DFT results

Compound & Space group & Functional & Energy of formation [eV/atom] & lab value \\
\hline
half-Heusler TiCoSb & F$\bar{4}$3m, No. 216 & rev-vdW-DF2 & -0.66 & - \\
spinel CdCr2O4 & Fd-3m & r²SCAN+D3 & -2.15 & - \\
HgF & I4/mmm, No. 139 & r²SCAN+rVV10, corrected for spin-orbit coupling & -1.36 & formation enthalpy -246.2 kJ/mol (298 K) \\
CrB-type ZrPd & - & r²SCAN+D4 & -0.67 & ZrPd (Cm): formation enthalpy -122.6 kJ/mol (high-temperature mixing calorimetry at 1400 K) \\